Computed values

Q: What does r2SCANh give for MnTaO4 [P-1]?
A: The maximum local magnetic moment is 3.29 Bohr magnetons, the net magnetization is 0.00 T and the min(E_non-FM) − E_FM is -18 meV per magnetic atom.

Task: estimate the r2SCAN result for Mn3Ni20P6 [Fm-3m, #225].
Answer: maximum local magnetic moment 4.12 Bohr magnetons, net magnetization 0.52 T, magnitude of the spin polarisation P at the Fermi energy 1 % and min(E_non-FM) − E_FM 10 meV per magnetic atom

Task: estimate the HSE06 result for BaW2O6 [Cmcm, #63].
Answer: maximum local magnetic moment 0.20 Bohr magnetons and net magnetization 0.08 T

In experiments on CrCl3 (R-3), the ordered moment is 2.86 μB (single crystal, for Cr, 5.5 K, single-crystal neutron diffraction) and the saturation magnetisation is 0.39 T (BiI3 type).
Task: estimate the r2SCAN+U+rVV10 result for rhombohedral CrCl3 [R-3, #148] (remark: the magnetic order is undecided).
Answer: maximum local magnetic moment 2.74 Bohr magnetons, net magnetization 0.39 T and min(E_non-FM) − E_FM 0.0 meV per magnetic atom

Q: What does r2SCAN give for Re7Co3 [P21, #4] (remark: the magnetic order is undecided)?
A: The maximum local magnetic moment is 1.09 Bohr magnetons, the net magnetization is 0.23 T, the magnitude of the spin polarisation P at the Fermi energy is 10 % and the min(E_non-FM) − E_FM is 3 meV per magnetic atom.

Task: estimate the r2SCAN result for Mg3Ir2O9 [R-3c, #167].
Answer: maximum local magnetic moment 0.92 Bohr magnetons, net magnetization 0.00 T and min(E_non-FM) − E_FM -91 meV per magnetic atom

Task: estimate the r2SCAN result for Sc4Ni3Ru [Im-3m, #229] (remark: the magnetic order is undecided).
Answer: maximum local magnetic moment 0.10 Bohr magnetons, net magnetization 0.00 T, magnitude of the spin polarisation P at the Fermi energy 0.00 % and min(E_non-FM) − E_FM 0.0 meV per magnetic atom

Task: estimate the r2SCAN result for Sc3TiO6 [P21/m, #11].
Answer: maximum local magnetic moment 0.61 Bohr magnetons, net magnetization 0.00 T and min(E_non-FM) − E_FM -88 meV per magnetic atom

Q: What does r2SCAN give for Sc23WSe24S24 [P1]?
A: The maximum local magnetic moment is 1.15 Bohr magnetons, the net magnetization is 0.00 T and the min(E_non-FM) − E_FM is -7 meV per magnetic atom.

Q: What does r2SCAN give for Ta2Fe3Ga [P63/mmc]?
A: The maximum local magnetic moment is 2.24 Bohr magnetons, the net magnetization is 0.00 T, the magnitude of the spin polarisation P at the Fermi energy is 0.00 % and the min(E_non-FM) − E_FM is -21 meV per magnetic atom.

Task: estimate the HSE06 result for hetaerolite (ZnMn2O4).
Answer: maximum local magnetic moment 3.30 Bohr magnetons, net magnetization 0.00 T and min(E_non-FM) − E_FM -51 meV per magnetic atom

Task: estimate the r2SCAN+U result for Fe4Ti2O9 [P-1, #2].
Answer: maximum local magnetic moment 3.92 Bohr magnetons, net magnetization 0.00 T and min(E_non-FM) − E_FM -77 meV per magnetic atom

Q: What does r2SCAN give for Bi2MgMnO6 [R3]?
A: The maximum local magnetic moment is 2.47 Bohr magnetons, the net magnetization is 0.00 T and the min(E_non-FM) − E_FM is -5 meV per magnetic atom.

Q: What does r2SCAN give for Ti4VGe3 [I4/mcm, #140]?
A: The maximum local magnetic moment is 0.90 Bohr magnetons, the net magnetization is 0.00 T, the magnitude of the spin polarisation P at the Fermi energy is 0.00 % and the min(E_non-FM) − E_FM is -27 meV per magnetic atom.

Task: estimate the r2SCAN+U result for Ni2P2O7 [C2/m].
Answer: maximum local magnetic moment 1.74 Bohr magnetons, net magnetization 0.00 T and min(E_non-FM) − E_FM -4 meV per magnetic atom

Task: estimate the r2SCAN result for perovskite CaRuO3.
Answer: maximum local magnetic moment 1.13 Bohr magnetons, net magnetization 0.41 T, magnitude of the spin polarisation P at the Fermi energy 100 % and min(E_non-FM) − E_FM 35 meV per magnetic atom